Simulation summary

HgZnTe<sub>2</sub> (P3m1), (11-20)-plane biaxial strain: -1.5% by WC → energy difference ΔE with respect to the unstrained lattice 3.017 meV/atom, average of the two in-plane principal stresses (tension taken as positive) -1.022 GPa
Sr2ScAg3 (P4/mmm) by PET-OMat-S (machine-learned potential) → arithmetic mean of the Voigt and Reuss shear moduli 16.72 GPa, modulus of elasticity (Hill average) 43.97 GPa, elastic modulus C<sub>11</sub> 56.73 GPa, elastic modulus C<sub>12</sub> 31.56 GPa, elastic modulus C<sub>13</sub> 29.06 GPa, elastic modulus C<sub>33</sub> 64.20 GPa
PtSrBaCl (P2<sub>1</sub>/m) by r2SCAN+SOC → heat of formation -1.5 eV/atom
GaInScY (F-43m) by DFT (PBEsol) → heat of formation -0.5 eV/atom
CsKCd2SPo2 (Cm), +1.2% biaxial strain in the (001) plane by r2SCANh → theoretical bandgap 1.9 eV
InCsBr<sub>3</sub> (Fm-3m) by AM05 → cell volume per atom 38 A^3/atom
In<sub>2</sub>TlRbSe<sub>2</sub> (P-1) by DFT (PBEsol) → heat of formation -0.6 eV/atom
SnPdYLi (F-43m) by GW (G0W0@r2SCAN) → theoretical bandgap 0.7 eV
Hg4SSeTe2 (P-42m, no. 111) by DFT (PBEsol) → heat of formation -0.2 eV/atom
RuBaP (P4/nmm), at the lattice parameters of SrRuP by DFT (PBEsol) → (ρλ)_c 14.11 10⁻¹⁶ Ω m²
In4Al3GaO12 (P-1) by SevenNet-0 (machine-learned potential) → lowest Γ-point phonon frequency excluding acoustic modes (imaginary reported as negative) 91.26 cm⁻¹
Na<sub>2</sub>BrF (P4/mmm) by DFT (PBEsol) → highest Γ-point phonon frequency of the simulation cell 270.3 cm⁻¹
Zn<sub>2</sub>Cd<sub>3</sub>Se<sub>3</sub>STe (Cm), -1% [010] uniaxial strain by HSE06 hybrid DFT → theoretical lowest direct bandgap 1.253 eV, energy difference ΔE with respect to the unstrained lattice 0.480 meV/atom, σ (uniaxial, tension positive) -0.572 GPa
Ni<sub>2</sub>CoAu<sub>3</sub>O<sub>6</sub> (C2/m) by r2SCAN meta-GGA (remark: not the ground state) → mean bond length at the Co site for 6-fold coordination 1.912 Å, mean bond length at the Ni site for 6-fold coordination 1.977 Å
GaNiTi<sub>4</sub>C<sub>2</sub> (P-6m2) by DFT (PBEsol) → incompressibility 166 GPa
Zn<sub>2</sub>SrCs<sub>2</sub>Se<sub>3</sub>S (Cm) by PET-OMat-S (machine-learned potential) → lowest Γ-point phonon frequency excluding acoustic modes (imaginary reported as negative) 39.04 cm⁻¹
Cu<sub>3</sub>IrTi<sub>4</sub> (P4mm) by HSE06 hybrid DFT → density of states within about 0.2 eV of the Fermi energy 0.493 states/eV per atom
PbIn<sub>2</sub>Cl<sub>6</sub> (R3), at the lattice parameters of In<sub>2</sub>PbBr<sub>6</sub> by DFT (PBEsol) (remark: without LO-TO splitting) → maximum zone-center phonon frequency (no LO-TO splitting) 253 cm⁻¹
Ca<sub>2</sub>Sr<sub>6</sub>N<sub>4</sub>Se (R3m) by WC (remark: doubtful: it includes the strain energy of another functional's geometry) → E<sub>mix</sub> (ref. Ca<sub>8</sub>N<sub>4</sub>Se and Sr<sub>8</sub>N<sub>4</sub>Se, both F-43m) -2.520 meV/atom
SnGePb<sub>4</sub> (P3m1) by r2SCAN meta-GGA → elastic modulus C<sub>33</sub> 54.43 GPa, elastic modulus C<sub>44</sub> 10.43 GPa, Poisson's ratio (Hill) 0.349, longitudinal wave speed c<sub>L</sub> in a polycrystal 2.574 km s⁻¹, transverse sound velocity v<sub>t</sub> of the polycrystalline aggregate 1.238 km s⁻¹, θ<sub>D</sub> from elastic constants 123.9 K
Zn<sub>2</sub>HgCdS<sub>4</sub> (I-42m) by r2SCAN meta-GGA → cell volume per atom 22 A^3/atom
Cd<sub>3</sub>Mg<sub>4</sub>O<sub>7</sub> (I4/mmm) by DFT (PBEsol) → heat of formation -2.0 eV/atom
Cu<sub>2</sub>GeS<sub>3</sub> (copper germanium sulphide) (Cmc2<sub>1</sub>) by r2SCAN meta-GGA → heat of formation -0.4 eV/atom; vs measured: Cu2GeS3 (Cc): formation enthalpy = -213.7 kJ/mol (298 K, EMF with Cu4RbCl3I2 solid electrolyte)
GaAl4P3As2 (R3m) by evGW0@r2SCAN → theoretical lowest direct bandgap 2.900 eV